Computed values

In experiments on GeSe (orthorhombic (GeS-type, Pnma)), the ionisation energy is 5.47 eV (photoemission). A 2D form of alpha-germanium selenide (4 monolayers) was studied in PW91, where its ionization energy equals 4.62 eV.

Within LDA, Co<sub>3</sub>NiSi<sub>8</sub> (Pm-3m) is found to have a lattice constant a of 5.296 Å.

Within r2SCAN, a 2D form of As<sub>3</sub>SbSe<sub>3</sub>Te<sub>3</sub> (remark: doubtful: it includes the strain energy of another functional's geometry) is found to have a formation energy of -0.02 eV/atom.

Within PET-OMAD-S+D3(BJ) (machine-learned potential), In<sub>6</sub>As<sub>3</sub>SbP<sub>2</sub> (P31m) is found to have a bulk modulus of 59 GPa.

A neutral Sc monovacancy (V<sub>Sc</sub>) in Sc<sub>2</sub>TiSiO<sub>7</sub> (Cm) (pure-element reservoirs, 33-atom supercell) was studied in SevenNet-0 (machine-learned potential), where its formation energy equals 13.21 eV.

A neutral N monovacancy (V<sub>N</sub>) (next to 2 Mo and 4 W) in ordered W<sub>0.5</sub>Mo<sub>0.5</sub>N (Pmc2<sub>1</sub>) (supercell of 32 atoms) was studied in r2SCAN, where its density of states within about 0.4 eV of the Fermi level equals 0.372 states/eV per atom.

Within PBE, N at the O position (N<sub>O</sub>) (next to 1 Ge and 2 Hf) in hafnium germanate (HfGeO<sub>4</sub>) (Cmmm) (6.25% N substitution) is found to have a net spin moment of the cell of 1 μB and a largest spin moment on one atom of 0.527 μB.

In the lab, bulk InSe (rhombohedral, R3m) shows a smallest direct gap of 1.35 eV. A 2D form of indium monoselenide (InSe) (R3m) (3 monolayers) was studied in HSE06+D3(BJ), where its calculated smallest direct gap equals 1.578 eV.

In experiments on SiO2 (amorphous), the ionisation energy is 9.4 eV. The (110) surface of β-cristobalite silica (I-42d) (10.7 Å thin film) was studied in revPBE+D3(BJ), where its ionization energy equals 8.07 eV.

Hg at the Ga position (Hg<sub>Ga</sub>) (site 1 of 4) in ordered Ga<sub>0.5</sub>Al<sub>0.5</sub>As<sub>0.375</sub>Sb<sub>0.625</sub> (P1) (site fraction 1/8) was studied in BLYP, where its calculated gap between filled and empty levels equals 0.000 eV.

Measurements on Ag (Fm-3m) find a = 4.09 Å (fcc) and a density of 10.5 g/cm³ (cubic close-packed). silver (Ag) was studied in PBEsol, where its lattice constant a equals 4.052 Å, its density equals 10.77 g/cm³, its mean distance to the nearest neighbour equals 2.865 Å and its shortest distance between two atoms equals 2.865 Å.

TaWMo (Fmm2) was studied in PBE, where its density of states within about 0.2 eV of the Fermi level equals 0.474 states/eV per atom and its mean Fermi velocity equals 7.719 10⁵ m/s.